First-principles data

Within SCAN, ordered W0.5Mo0.5O3 (space group Cmm2, orthorhombic) (starting from Cmm2 polymorph 1) is found to have a volume of 14.0 Å³/atom.

When GaN (F-43m) is measured, the Knoop hardness is 1830 kgf/mm² (zincblende). When GaN (F-43m) is measured, the Young's modulus is 293 GPa (film, Berkovich nanoindentation). When GaN (P63mc) is measured, the shear modulus is 118 GPa and the Poisson's ratio is 0.18 (single crystal, 298 K). When GaN (wurtzite, P63mc) is measured, the longitudinal speed of sound is 8 km/s. Within GFN1-xTB (tight binding), zinc-blende GaN (space group F-43m, cubic) is found to have a shear modulus (Hill average) of 54.31 GPa, a Young's modulus (Hill average) of 137.2 GPa, an energy relative to the wurtzite structure of -10.83 meV/atom, a Poisson's ratio (Hill average) of 0.264, a Vickers hardness (empirical estimate) of 8.201 GPa and a longitudinal speed of sound in a polycrystal of 5.605 km/s.

CSi7 (space group Pm, monoclinic) (under uniaxial strain of -1.5% in the [100] direction) was studied in GGA-PBEsol, where its density of states within about 0.2 eV of the Fermi level equals 0.084 states/eV per atom.

Within GGA-PBE, β-Y2Si2O7 (applied [010]–[100] shear of +3.38%) is found to have a mean electron mass of 0.52 m_e.

PtSn4 (space group Ccce, orthorhombic) (under biaxial strain of +1% in the (001) plane) was studied in MACE-MPA-0 (machine-learned potential), where its energy relative to the unstrained cell equals 1.537 meV/atom and its mean in-plane stress, positive in tension equals 0.984 GPa.

CsCd4As3 (space group P4/mmm, tetragonal) was studied in revPBE, where its lowest optical phonon at the zone centre (negative if imaginary) equals 38.14 cm⁻¹.

Within GGA-PBEsol, TiTa4VC4 (space group C2/m, monoclinic) (under biaxial strain of -1% in the (001) plane) is found to have a longest distance from Ti to its first shell of neighbours of 2.162 Å and a strain normal to the (001) plane of 0.619 %.

Within MACE-MPA-0+D3(BJ) (machine-learned potential), AlIn2GaO6 (space group R3, rhombohedral) is found to have a volume of 11.0 Å³/atom.

Within HSEsol, La2ScAlO6 (space group R-3, rhombohedral) is found to have a calculated smallest direct gap of 6.167 eV.

Within GGA-PBEsol, Zr2NbV2Re (space group C2/m, monoclinic) (under biaxial strain of +3% in the (010) plane) is found to have a lattice constant a of 9.232 Å, a lattice constant b of 5.080 Å, a lattice constant c of 5.411 Å, a density of 8.912 g/cm³, a mean distance to the nearest neighbour of 2.744 Å and a shortest distance from Re to its first shell of neighbours of 2.634 Å.

FeCo7 (space group P4/mmm) was studied in GGA-PBE, where its density of states within about 0.2 eV of the Fermi level equals 1.069 states/eV per atom, its spin polarisation near the Fermi level equals -65.02 % and its largest spin moment on one atom equals 2.572 μB.

In the lab, unstrained BiFeO3 (perovskite, R3c) shows an ordered moment of 3.7 μB (for Fe, neutron diffraction). rhombohedral BiFeO3 (space group R3c) (+3.6% biaxial strain in the (0001) plane, other dimensions held) was studied in mBJ, where its hole mass (harmonic mean over directions) equals 2.689 m_e and its largest spin moment on one atom equals 4.012 μB.

In3GaSe3S (space group P3m1) (-3% biaxial strain in the (0001) plane) was studied in PBE+D3(BJ), where its energy relative to the unstrained cell equals 15.32 meV/atom and its mean in-plane stress, positive in tension equals -2.976 GPa.

Nb3MoS8 (space group Pmm2, orthorhombic) (uniaxial [001] strain of +2%, laterally clamped) was studied in rev-vdW-DF2 (remark: doubtful), where its density of states within about 0.4 eV of the Fermi level equals 0.575 states/eV per atom.

Within PET-OMat-S (machine-learned potential), Na2PtO6 (space group R-3) (remark: without LO-TO splitting) is found to have a top optical phonon of 774 cm-1.

Li2AgSb (space group Cmcm) (+2.4% biaxial strain in the (001) plane) was studied in LDA (remark: without LO-TO splitting), where its top optical phonon equals 381 cm-1.

Within revPBE, delafossite PtCoO2 (under biaxial strain of +0.75% in the (11-20) plane) is found to have a density of states within about 0.2 eV of the Fermi level of 0.184 states/eV per atom and a mean Fermi velocity of 5.852 10⁵ m/s.

Within GGA-PBE, ZrWPBr (space group Pmm2, orthorhombic) is found to have a density of states within about 0.2 eV of the Fermi level of 0.326 states/eV per atom and a mean Fermi velocity of 4.924 10⁵ m/s.

WMoS2Se2 (space group P-6m2, hexagonal) (at 6 GPa) was studied in PBE+D3(BJ), where its change in volume equals -7.789 %.

InAlO3 (space group R32, rhombohedral) (under biaxial strain of +0.8% in the (11-20) plane) was studied in GGA-PBEsol, where its lattice constant a equals 5.215 Å, its lattice constant c equals 13.72 Å, its density equals 5.895 g/cm³, its mean distance to the nearest neighbour equals 1.974 Å, its shortest distance from Al to its first shell of neighbours equals 1.920 Å and its longest distance from Al to its first shell of neighbours equals 1.996 Å.

Within PET-OMat-S (machine-learned potential), Si2GeO6 (space group C222, orthorhombic) (uniaxial [100] strain of +2%, laterally clamped) is found to have an energy relative to the unstrained cell of 3.544 meV/atom and a uniaxial stress, positive in tension of 3.752 GPa.

Within r²SCAN, Ta4NbVN6 (space group P-6, hexagonal) (at 7.5 GPa) is found to have a volume of 10.8 Å³/atom.

Within PET-OMat-S (machine-learned potential), Ca4Sc2Mn2O11 (space group P4/mmm) (remark: not the ground state) is found to have a volume of 12.4 Å³/atom.

Within PET-OMat-S (machine-learned potential), Pt2Ir2SiGe3 (space group Pm, monoclinic) (remark: without LO-TO splitting) is found to have a top optical phonon of 374 cm-1.

Within GGA-PBEsol, ordered Sn0.3Si0.7 (space group R3m, rhombohedral) (remark: without LO-TO splitting) is found to have a top optical phonon of 469 cm-1.

CuSnO2 (space group P4/nmm, tetragonal) was studied in rVV10, where its density of states within about 0.2 eV of the Fermi level equals 0.375 states/eV per atom.

Pt4Ni4GeSi7 (space group Pm) (-1.2% biaxial strain in the (001) plane) was studied in GGA-PBE, where its volume equals 13.8 Å³/atom.

La2LuAlO6 (space group P4/mmm, tetragonal) was studied in LAK, where its volume equals 13.4 Å³/atom.

Within PET-OMAD-S (machine-learned potential), In3Sb (space group Pmm2, orthorhombic) (under biaxial strain of -1.2% in the (100) plane) (remark: doubtful: it relaxed to a cell whose proportions differ from the given one's by over 8%) is found to have an energy relative to the unstrained cell of 0.978 meV/atom and a mean in-plane stress, positive in tension of -0.505 GPa.

Co3Ni4Cu3 (space group P3m1, trigonal) (under biaxial strain of -3% in the (0001) plane) was studied in EAM (force field), where its volume equals 10.8 Å³/atom.

Fe5Co4Pd (space group P4/mmm) was studied in GGA-PBE, where its volume equals 12.0 Å³/atom.

Within GGA-PBEsol, Mg2SnSiN4 (space group I-4, tetragonal) (+4.5% (001) biaxial strain, out-of-plane dimension fixed) is found to have a mean distance to the nearest neighbour of 1.934 Å, a shortest distance from Si to its first shell of neighbours of 1.799 Å and a longest distance from Si to its first shell of neighbours of 1.799 Å.